Computed values

According to r2SCAN-L, Ta2WAl (Fm-3m) has a calculated band gap of 0.00 eV.

Measurements on unstrained Cs3Bi2Br9 (P-3m1) find an optical gap of 2.66 eV (powder, diffuse reflectance). According to hybrid DFT (HSE06), cesium bismuth bromide (P3̄m1) (-3% biaxial strain in the (0001) plane) has a calculated smallest direct gap of 3.380 eV, an E_strained − E_unstrained of 4.342 meV/atom and an average in-plane normal stress (+ tensile, − compressive) of -0.615 GPa.

At the DFT (r2SCAN) level, Nb3GaC2 (P63/mmc) shows a phonon-limited basal-plane resistivity at 300 K of 56.70 μΩ cm, a phonon-limited resistivity along the c axis at 300 K of 96.52 μΩ cm, an electron-phonon interaction constant lambda of 0.514 and a mean free path of electrons at 300 K of 5.216 nm.

At the OFR2 level, TiZr₂V (F4̄3m) (remark: doubtful) shows a near-Fermi-level density of states (DOS, window half-width ≈ 0.2 eV) of 1.225 states/eV per atom, an average Fermi velocity of 2.666 10⁵ m/s, a spin polarization near the Fermi level of -17.74 % and a highest spin moment of any atom of 2.072 Bohr magnetons.

Experiment gives BiSbO4 (C2/c) a highest zone-centre phonon of 783 cm⁻¹ (powder, Raman). According to DFT (LDA), bismuth antimonate (I4₁/a) (remark: without LO-TO splitting) has a highest-frequency Γ mode without LO–TO splitting of 658 1/cm.

According to DFT (r2SCAN), CuPt3 (Pmmm) has a V/N of 14.5 Å³ per atom.

According to DFT (r2SCAN), ZrMoN (Pmn21) has an electron-phonon interaction constant lambda of 0.577 and a mean free path of electrons at 300 K of 3.584 nm.

At the DFT (r2SCAN) level, Sr₃Ga₃Ge₂SbO₁₄ (P321) (remark: doubtful) shows an orientationally averaged effective hole mass (harmonic average) of 5.104 mₑ.

According to hybrid DFT (HSE06), Mg3Co2Cu (Cmmm) has a calculated band gap of 0.00 eV.

According to PET-MAD-S 1.6 (machine-learned potential), ZrCuIn₅ (P4/mmm) has a formation energy per atom of -0.16 eV/atom.

According to DFT (r2SCAN), Sr₃Ga₄ (Immm) (remark: without LO-TO splitting) has a highest-frequency Γ mode without LO–TO splitting of 201 1/cm.

At the DFT (LDA) level, Mg₃IrAu₂ (P4/mmm) (remark: doubtful: it includes the strain energy of another functional's geometry) shows a formation energy per atom of -0.51 eV/atom.

At the optPBE-vdW level, Ta2V2CN (Pm) shows a V/N of 12.4 Å³ per atom.

At the DFT (LDA) level, FeSc₃N (Pm3̄m) shows a formation energy per atom of -0.80 eV/atom.

According to DFT (r2SCAN), GdFe2Si2 (I4/mmm) has a near-Fermi-level density of states (DOS, window half-width ≈ 0.2 eV) of 0.526 states/eV per atom, a spin polarization near the Fermi level of -28.58 % and a highest spin moment of any atom of 6.826 Bohr magnetons.

At the hybrid DFT (HSE06) level, Cu₂InGaSe₄ (I4̄) shows a calculated band gap of 1.08 eV.